DFT results

Within GLLB-SC, NaNCO [R3m] is found to have an electron effective mass m* of 0.67 m_e.

NiAs-type PtSn [P63/mmc] was studied in revPBE, where its DOS within ~0.2 eV of EF equals 0.361 states/eV per atom and its average vF equals 9.882 10⁵ m/s.

rock-salt RbF [No. 225] was studied in PBE, where its calculated minimum vertical band gap equals 5.546 eV. As measured, RbF (Fm-3m) has a band gap of 10.3 eV (NaCl structure).

CaPb2Bi2 intermetallic [No. 164] was studied in PET-OMAD-S (machine-learned potential) (remark: without LO-TO splitting), where its highest phonon wavenumber at q = 0 (without LO–TO splitting) equals 110 1/cm.

ZrHfNb2N4 [P-6m2] was studied in r2SCAN, where its DOS within ~0.2 eV of EF equals 0.363 states/eV per atom, its GH equals 171.5 GPa, its VRH-averaged elastic modulus E equals 431.0 GPa, its elastic stiffness coefficient c11 equals 548.7 GPa, its elastic stiffness coefficient c12 equals 181.1 GPa and its elastic stiffness coefficient c13 equals 149.7 GPa.

Within AM05, hexagonal close-packed Sr is found to have a basal-plane ρλ of 41.19 10⁻¹⁶ Ω m² and a ρλ product along [001] of 18.85 10⁻¹⁶ Ω m².

Within PBE, Al2PSb [No. 115] (pressure: 4 GPa) is found to have a volume per atom of 23.8 Å³ per atom.

Within MACE-MPA-0 (machine-learned potential), rock-salt BaTe (-1.5% [110] uniaxial strain) is found to have an E_strain of 1.253 meV per atom and a uniaxial stress (tension positive) of -0.600 GPa.

AlB2N3 [I-4m2] (+1% biaxial strain in the (100) plane, other dimensions held) was studied in GLLB-SC, where its electron effective mass m* equals 0.46 m_e.

NbVC [P3m1] was studied in PBEsol, where its ΔHf equals -0.49 eV per atom.

the hafnium vanadium nitride Hf2VN3 [No. 164] was studied in PET-MAD-S 1.6 (machine-learned potential), where its volume per atom equals 10.7 Å³ per atom.

plattnerite (PbO2) (pressure: 6 GPa) was studied in LAK, where its volume per atom equals 14.0 Å³ per atom. In experiments on PbO2 (P42/mnm) at ambient pressure, the volume is 13.87 Å³/atom (diffraction).